How well do first-principles methods describe C18H12Br2O2 (P21)?

Volume. Calculations give 10.52 Å³/atom with r2SCAN+rVV10. Experiment gives 10.96 Å³/atom (120 K, diffraction).